First-principles data

Calculations on the scandium gallium aluminum nitride ScGa2Al2N5 (#160) (+0.5% biaxial strain in the (0001) plane) with HSE12 yield a mean atomic volume of 11.6 Å3/atom.
Calculations on Al3NAs2 (I-4m2) (at 16 GPa) with PET-OMat-S+D3(BJ) (machine-learned potential) yield a mean atomic volume of 15.4 Å3/atom.
With GAM, we obtain for GeSe6Sn4 (#12) a mean atomic volume of 32.0 Å3/atom.
Calculations on 3C-CSi (#216) (+1% biaxial strain in the (111) plane) with CAM-B3LYP yield a mean atomic volume of 10.5 Å3/atom. Experiment gives unstrained CSi (F-43m) a volume of 10.35 Å³/atom (diffraction).
With PBEsol, we obtain for the magnesium selenide MgSe (#36) a mean atomic volume of 26.1 Å3/atom.
Calculations on BaSrCaWO6 (F-43m) with r²SCAN yield a mean atomic volume of 14.6 Å3/atom.
With LDA, we obtain for intermetallic HfRh2Cu (#123) a mean atomic volume of 14.0 Å3/atom.
Calculations on C2Co4Ru2ScZr (#139) with HSE06 yield a mean atomic volume of 12.0 Å3/atom.
With MACE-MPA-0 (machine-learned potential), we obtain for Ba3O5Si (#140) a mean atomic volume of 17.5 Å3/atom. Measurements on Ba3O5Si (I4/mcm) find a volume of 16.62 Å³/atom (diffraction).
With MACE-MPA-0 (machine-learned potential), we obtain for intermetallic Li5AgCu4 (#65) a mean atomic volume of 14.3 Å3/atom.
Calculations on Ba4O3 (P-43m) with HSE06 yield a mean atomic volume of 31.6 Å3/atom.
Calculations on intermetallic Hf2TiZr6Ag3 (#65) (+3% biaxial strain in the (001) plane) with PBEsol yield a mean atomic volume of 20.6 Å3/atom.
With r²SCAN, we obtain for the indium gold bismuth antimonide In3Au6BiSb2 (#1) a mean atomic volume of 22.4 Å3/atom.
With PBEsol+D3(BJ), we obtain for Br3Cu2I3Te (#1) (remark: doubtful: this method may have relaxed the cell to another structure than the given one) a mean atomic volume of 28.2 Å3/atom.
With HSE06, we obtain for Pb2S3TeZn2 (#6) a mean atomic volume of 26.8 Å3/atom.
Calculations on Cs3Po2TaTe2 (#42) with PET-MAD-S 1.6 (machine-learned potential) yield a mean atomic volume of 49.8 Å3/atom.